Simulation summary

C40 NbSi2 [P6422]
functional: PET-OMat-S (machine-learned potential)
V/N: 15 A^3/atom
measured: volume 14.60 Å³/atom (diffraction)

SnPb3STe3 [P3m1]
functional: TM
remark: doubtful: the cell isn't fully relaxed
V/N: 39 A^3/atom

Rb2InGaAs2O [#8], external pressure of 3 GPa
functional: HSE06
V/N: 24 A^3/atom

CdHgZn3Te5 [#160]
functional: Stillinger-Weber (force field)
V/N: 30 A^3/atom

Ti2CN [#12]
functional: r2SCAN
V/N: 10 A^3/atom

Pt5Cu [#187]
functional: EAM (force field)
V/N: 14 A^3/atom

TaTiNb5Pd [#71]
functional: PET-OMat-S (machine-learned potential)
V/N: 18 A^3/atom

C13H11Br2N2Sb [Cm], +1.6% biaxial strain in the (001) plane
functional: PBEsol
V/N: 13 A^3/atom
measured: unstrained C13H11Br2N2Sb (Cm): volume 12.23 Å³/atom (120 K, diffraction)

ZnCu2Al2S6 [#1]
functional: PBEsol
V/N: 19 A^3/atom

β-InSe [#194]
functional: r2SCAN+D3(BJ)
V/N: 30 A^3/atom

NaLiRaSnSe4 [#82]
functional: HSE06
V/N: 29 A^3/atom

AgGaTe2 [#115]
functional: PBEsol
V/N: 30 A^3/atom
measured: AgGaTe2 (I-42d): volume 29.51 Å³/atom (diffraction)

Cs6BiSbSe6 [R3m]
functional: r2SCAN
V/N: 42 A^3/atom

CrB2 [R-3m]
functional: OFR2
V/N: 8 A^3/atom
measured: CrB2 (P6/mmm): volume 7.82 Å³/atom (diffraction)

CoNiPt6 [#139]
functional: PBEsol
V/N: 14 A^3/atom

Co2NiAl3 [#123]
functional: r2SCAN
V/N: 11 A^3/atom

Ti2WCu6 [#191]
functional: r2SCAN
V/N: 13 A^3/atom

Sn3CdS4 [#221]
functional: r2SCAN
V/N: 23 A^3/atom

Cs4Ag2AsP [#38]
functional: PBEsol
V/N: 34 A^3/atom

Hg3Be4S3Te4 [R3m]
functional: r2SCAN
V/N: 24 A^3/atom

BeCdHg4Zn2Te8 [#8], external pressure of 1 GPa
functional: r2SCAN
V/N: 31 A^3/atom

Mg2CdZnTe4 [I-42m], +2% biaxial strain in the (001) plane
functional: r2SCAN
V/N: 33 A^3/atom

orthorhombic ZnSiN2
functional: WC
V/N: 10 A^3/atom

Pb3ZnS2Se2 [#156]
functional: MACE-MPA-0 (machine-learned potential)
V/N: 33 A^3/atom